First-principles data

When orthorhombic Ge1 Ni1 O4 Zn1 [Cmcm, #63] is calculated with DFT (PBEsol) (remark: not the ground state), the maximum local spin moment is 1.590 Bohr magnetons.

When the (10-10) surface plane of trigonal Al1 Mn2 O6 [P-31m, #162] (12.2 Å film) is calculated with HSE06 hybrid DFT, the maximum local spin moment is 2.666 Bohr magnetons.

We ran HSE06 hybrid DFT on the (100) surface of Sr2CuWO6 [I4/m] (10.7 Å film) and found that its maximum local spin moment is 0.744 Bohr magnetons.

We ran r2SCAN meta-GGA on the (010) surface of Na3SbCo2O6 [C2/m] (9.1 Å film) and found that its maximum local spin moment is 2.634 Bohr magnetons.

We ran HSE06 hybrid DFT on tetragonal Fe6 Ga2 N1 [P4/mmm, #123] and found that its maximum local spin moment is 2.979 Bohr magnetons.

We ran r2SCAN+SOC on monoclinic Gd1 O4 Ta1 [P2/c, #13] and found that its maximum local spin moment is 6.698 Bohr magnetons and its magnitude of the largest atomic orbital magnetic moment is 0.007 Bohr magnetons.

When the (110) surface plane of tetragonal Al5 Co1 Ir4 [P4/mmm, #123] (8.4 Å film) is calculated with BEEF-vdW (remark: doubtful), the maximum local spin moment is 0.378 Bohr magnetons.

We ran r2SCAN meta-GGA on the Ru_Mo defect (site 2 of 2) in beta′-MoO3 [P2_1/c, #14] (1 in 8) (remark: doubtful) and found that its maximum local spin moment is 0.857 Bohr magnetons.

When NiIn2SnO6 [R3] is calculated with BEEF-vdW, the maximum local spin moment is 1.578 Bohr magnetons.

When α-NiMoO4 is calculated with N12, the maximum local spin moment is 1.480 Bohr magnetons. In the lab, NiMoO4 (C2/m) shows an ordered moment of 1.45 μB (for Ni, 1.5 K, neutron powder diffraction).

When EuOF [R-3m] is calculated with HSE06 hybrid DFT, the maximum local spin moment is 5.906 Bohr magnetons.

When the (010) surface plane of orthorhombic Ni1 O6 V2 [Amm2, #38] (8.0 Å film) is calculated with HSE06 hybrid DFT, the maximum local spin moment is 1.733 Bohr magnetons.